DFT results

1. monoclinic Cd3ZnSSe3 (space group Cm), +3% biaxial strain in the (001) plane, other dimensions held: Stillinger-Weber (force field) strain energy 19.87 meV per atom, average in-plane stress (tensile positive) 3.930 GPa
2. wurtzite AlSb (space group P63mc): GW (G0W0 from PBE) calculated band gap 1.6 eV [lab value: AlSb (F-43m): band gap 1.6 eV]
3. Ga2NSb (space group P3m1): WC mean magnitude of the group velocity on the Fermi surface 5.095 10⁵ m/s
4. tetragonal CdHgS2 (space group P-4m2), on the lattice of CdHgSe2: PET-OMat-S (machine-learned potential) elastic constant C44 19.50 GPa, Voigt-Reuss-Hill Poisson ratio ν_VRH 0.244, longitudinal sound velocity vl (polycrystalline) 2.951 km s⁻¹, polycrystalline transverse sound velocity 1.717 km s⁻¹, Debye temperature derived from elastic moduli 181.8 K
5. tetragonal Pb2HfZrO6 (space group P4mm): HSE06@PBE calculated band gap 3.3 eV
6. zinc-blende CdS (space group F-43m): GW (G0W0 from PBE) calculated band gap 1.9 eV [lab value: band gap 2.42 eV (sphalerite, 298 K)]
7. hexagonal Cu6GaBi (space group P-6m2): DFT-PBE N(E) within ~0.2 eV of EF 0.308 states/eV per atom
8. Zr4MoC5 (space group R-3m), +0.8% uniaxial strain along [0001]: DFT-PBEsol calculated band gap 0.0 eV
9. tetragonal NbSi2C3 (space group I-4m2), -1% uniaxial strain along [001]: LAK calculated band gap 0.0 eV
10. monoclinic SiO2 (space group Cc), -3% uniaxial strain along [100]: PBE+D3 (remark: doubtful) direction-averaged hole mass mh (harmonic mean) 3.284 m_e
11. rhombohedral Al8AsP3Sb4 (space group R3m), at 1.5 GPa: CHGNet 0.3.0 (machine-learned potential) volume 24 Å3/atom
12. rhombohedral Al2CTe (space group R3m): DFT-PBEsol VRH shear modulus G 33.31 GPa, VRH-averaged elastic modulus E 85.41 GPa, elastic constant C11 134.3 GPa, elastic constant C12 39.25 GPa, elastic constant C13 30.85 GPa, elastic constant C33 119.2 GPa
13. tetragonal TlGaBi2 (space group P4/mmm), +1.6% uniaxial strain along [100]: LAK N(E) within ~0.2 eV of EF 0.486 states/eV per atom, σ (uniaxial, tension positive) 0.428 GPa
14. hcp Pt (space group P63/mmc): DFT-PBEsol lattice parameter a 2.726 Å, lattice parameter c 4.691 Å, crystal density 21.46 g/cc, average nearest-neighbor distance ⟨dNN⟩ 2.726 Å [lab value: Pt (Fm-3m): density 21.45 g/cm³ (pure)]
15. rhombohedral NbSi6C7 (space group R3m), +1% biaxial strain in the (0001) plane: GFN1-xTB (tight binding) N(E) within ~0.4 eV of EF 0.235 states/eV per atom
16. VTiCN (space group P4/mmm), +2.4% shear strain between [001] and [110]: GFN1-xTB (tight binding) strain energy 1.906 meV per atom, σ_shear 2.861 GPa